Simulation summary

Q: What does SevenNet-l3i5 (machine-learned potential) give for the europium cobalt ruthenium silicide Eu2CoRu3Si4 (C222)?
A: The transverse wave speed c_T in a polycrystalline solid is 2.737 km s⁻¹ and the elastic-constant Debye temperature T_D is 352.4 K.

Q: What does r²SCAN give for substitutional Se on the P site (next to 2 Al and 2 In) in In2Al4N3P3 (Cm) (16.7% Se doping)?
A: The lattice parameter along the a axis is 18.57 Å, the b-axis lattice constant is 3.544 Å, the c-axis lattice parameter is 6.131 Å, the mean dopant-site bond length (CN = 4) is 2.482 Å and the volumetric strain based on volume per atom is 1.510 %.

Q: What does PBEsol+DMFT give for the (10-10) surface of Rb2LiCrBr6 (P-3m1) (6.3 Å film)?
A: The maximum dynamically screened moment of a d shell in the paramagnetic state is 3.162 μB and the largest instantaneous d-electron local moment is 3.331 μB.

Task: estimate the PBEsol result for the scandium iron indium germanide Sc3FeIn3Ge2 (P-62m).
Answer: c33 134.3 GPa, c44 69.39 GPa, ν (Hill average) 0.259, longitudinal acoustic velocity (polycrystalline average) 5.013 km s⁻¹, transverse wave speed c_T in a polycrystalline solid 2.860 km s⁻¹ and elastic-constant Debye temperature T_D 355.3 K

Task: estimate the PBEsol result for the Ti-Nb-Mo-Co compound TiNbMoCo (F-43m).
Answer: density of states within about 0.4 eV of the Fermi energy 0.731 states/eV per atom

Q: What does PET-MAD-S 1.6 (machine-learned potential) give for Sc2ZrAl6 (P6/mmm) (remark: without LO-TO splitting)?
A: The highest optical phonon frequency at Γ is 403 cm^-1.

Task: estimate the r²SCAN result for the strontium ruthenium germanide SrRu2Ge2 (I4/mmm).
Answer: V/N 19.3 Å³ per atom

Q: What does PBEsol give for the (11-20) facet of Sc4C2SSe (P-6m2) (slab thickness = 8.6 Å)?
A: The surface formation energy is 1.73 J m-2.

Task: estimate the PBEsol+D3 result for substitutional K on the Ca site in calcium fluoride CaF2 (Fm-3m) (6.25% K doping) (remark: doubtful).
Answer: cell spin magnetic moment 0.245 μB and largest atomic spin magnetic moment 0.014 μB

Q: What does optB88-vdW give for mitrofanovite Pt3Te4 (R-3m)?
A: The density of states within about 0.4 eV of the Fermi energy is 0.334 states/eV per atom.

Task: estimate the HSE06 result for LiPtPd2 (Cmmm).
Answer: V/N 14.3 Å³ per atom

Q: What does r2SCAN+D3(BJ) give for thortveitite-type Cd2V2O7?
A: The calculated band gap is 2.84 eV.

Task: estimate the r2SCAN+D3(BJ) result for a neutral vacancy on the Cl sublattice (1-fold site) in ICl (Cm) (calculated in a cell of 32 atoms).
Answer: cell spin magnetic moment 1 μB and largest atomic spin magnetic moment 0.290 μB

Q: What does r²SCAN give for ordered Na0.75Li0.25O (Cm) (remark: doubtful)?
A: The orientationally averaged effective hole mass (harmonic average) is 4.034 m_0.

Task: estimate the HSE06 result for neutral antisite S on the Sn sublattice (next to 5 As and 1 S) in Sn4As3S (Cmmm) (calculated in a cell of 32 atoms).
Answer: density of states within about 0.4 eV of the Fermi energy 0.334 states/eV per atom

Q: What does HSE03 give for the (001) surface of YNiGe2 (Cmcm) (4.1 Å film)?
A: The calculated band gap is 0.00 eV.

Task: estimate the PET-OMat-S (machine-learned potential) result for the Pt-Co-Al compound Pt6CoAl2 (Fmmm).
Answer: bulk modulus K 199 GPa

Task: estimate the HSE06+D3 result for HfZr2S3Se3 (R3).
Answer: V/N 24.5 Å³ per atom

Task: estimate the PBEsol result for Ti6Ir5 (Cmmm).
Answer: density of states within about 0.4 eV of the Fermi energy 0.862 states/eV per atom, modulus of rigidity (Hill average) 64.38 GPa, Hill Young's modulus E_H 175.7 GPa, ν (Hill average) 0.364, longitudinal acoustic velocity (polycrystalline average) 4.965 km s⁻¹ and transverse wave speed c_T in a polycrystalline solid 2.295 km s⁻¹

Task: estimate the r²SCAN result for Y8Sn5Bi (I-4).
Answer: lattice parameter along the a axis 9.316 Å and c-axis lattice parameter 9.305 Å

Task: estimate the r2SCAN-L result for the Au-In-Sn compound Au3In3Sn2 (Pmm2).
Answer: density of states within about 0.2 eV of the Fermi energy 0.407 states/eV per atom

Task: estimate the ωB97X result for the lead zirconium oxide PbZrO3 (R-3c) (remark: doubtful: the step to a band edge, which was taken from another method's bands, may not hold here).
Answer: calculated band gap 8.73 eV

Task: estimate the MACE-MPA-0 (machine-learned potential) result for the lanthanum copper oxide LaCuO3 (Ama2).
Answer: V/N 14.3 Å³ per atom
As measured, LaCuO3 (P4/mmm) has a volume of 11.59 Å³/atom (diffraction).

Task: estimate the LDA result for the (100) facet of yttrium copper selenide Y2CuSe (Cmcm) (slab thickness = 7.7 Å).
Answer: WF 3.13 eV

Q: What does HISS give for ordered Zr0.6Ti0.4S2 (C2/m)?
A: The calculated smallest valence-to-conduction band gap at the same k-point is 1.567 eV and the orientationally averaged effective hole mass (harmonic average) is 0.702 m_0.

Q: What does r²SCAN give for a neutral vacancy on the Cd sublattice in Cd4Al6O12S (I-43m) (46-atom cell, μ_i = μ_i(pure element))?
A: The energy of formation is 6.61 eV.

Q: What does HSE06 give for the (010) surface of PdGaF6 (P-1) (11.2 Å film)?
A: The density of states within about 0.2 eV of the Fermi energy is 0.446 states/eV per atom.

Task: estimate the PBEsol result for SrRuGe3 (P63/mmc).
Answer: c33 194.2 GPa, c44 61.29 GPa, ν (Hill average) 0.249, longitudinal acoustic velocity (polycrystalline average) 5.085 km s⁻¹, transverse wave speed c_T in a polycrystalline solid 2.938 km s⁻¹ and elastic-constant Debye temperature T_D 364.2 K

Task: estimate the MACE-MPA-0 (machine-learned potential) result for InAl5SbAs5 (Pmm2).
Answer: V/N 25.2 Å³ per atom

Q: What does optB88-vdW give for the (101) facet of palladium cobalt germanide PdCo2Ge2 (P4/mbm) (slab thickness = 8.8 Å)?
A: The magnetic moment is 0.12 μB per atom.

Q: What does HSE06 give for the (001) surface of Pt8PdAl2 (C2/m) (17.8 Å film)?
A: The density of states within about 0.2 eV of the Fermi energy is 0.529 states/eV per atom.

Q: What does r²SCAN give for the La-Y-Ga compound LaYGa2 (P4/mmm)?
A: The lattice parameter along the a axis is 3.668 Å, the c-axis lattice parameter is 7.341 Å, the crystal density is 6.176 g cm⁻³, the mean distance to the closest neighbouring atom is 3.129 Å and the shortest interatomic distance is 3.078 Å.